Calculated properties

Within DFT-r2SCAN, Mg2FeO4 (No. 65) (moments aligned in the same direction) is found to have a mean density of states in a window of roughly ±0.4 eV centred on E_F of 0.146 states/eV per atom, a spin polarization near E_F of -97.43 % and a maximum local spin moment of 1.914 Bohr magnetons.

SrPb2N2 (No. 164) was studied in DFT-PBEsol, where its C33 equals 47.31 GPa, its C44 equals 18.77 GPa, its Hill-averaged Poisson ratio equals 0.239, its polycrystalline longitudinal sound velocity equals 3.118 km/s, its polycrystalline shear wave velocity equals 1.827 km/s and its θ_D from elastic constants equals 221.7 K.

AgNCO (No. 160) was studied in DFT-PBEsol (remark: without LO-TO splitting), where its highest phonon wavenumber at q = 0 (without LO–TO splitting) equals 2156 cm⁻¹.

Within HLE16, Pb2Zr3O8 (C2/m) is found to have a m_h* (harmonic average over directions) of 1.004 m₀.

MnCd2Bi3S6 (No. 12) was studied in DFT-r2SCAN (remark: not the ground state), where its magnetic moment per atom equals 0.2 μB per atom.

Within rSCAN, PtCo3Al4 (P4/mmm) (remark: doubtful: it includes the strain energy of another functional's geometry) is found to have a formation energy per atom of -0.7 eV/atom.

Within rVV10, C16H6Cl2N4 (P21/c) (at 1 GPa) (remark: doubtful: the cell may not be fully relaxed) is found to have a computed minimum direct band gap of 1.535 eV.

BeZnSnGeP4 (No. 40) was studied in DFT-HSE06, where its V/N equals 20 A^3/atom.

K2PbI4 (No. 74) was studied in DFT (LDA) (remark: doubtful: it includes the strain energy of another functional's geometry), where its formation energy per atom equals -1.3 eV/atom.

cubic perovskite AgNiF3 was studied in r2SCAN0, where its maximum local spin moment equals 1.811 Bohr magnetons.

Mn3Ir4Ga (Pmmm) was studied in DFT-PBEsol (remark: doubtful), where its K_0 equals 256 GPa.

Within PBEsol+DMFT, GaCoF6 (No. 148) (under 5 GPa pressure) is found to have a computed VBM–CBM gap of 4.8 eV.

Within DFT-PBEsol, TiFePd2 (I4/mmm) is found to have a C12 of 170.3 GPa, a C13 of 141.9 GPa, a C33 of 300.7 GPa, a C44 of 112.3 GPa, a maximum local spin moment of 2.591 Bohr magnetons and a Hill-averaged Poisson ratio of 0.297.

AgBiS2 (No. 99) was studied in GAM, where its formation energy per atom equals -0.1 eV/atom. Measurements on AgBiS2 (phase not stated) find a formation enthalpy of -118.6 kJ/mol (298 K, EMF).

C5H3ClN2O2 (No. 1) was studied in r2SCAN+D3(BJ), where its V/N equals 11 A^3/atom. Measurements on it find a volume of 11.50 Å³/atom (100 K, diffraction).

Within DFT-PBEsol, Ti8Fe6IrRh (I4/mmm) is found to have a V/N of 13 A^3/atom.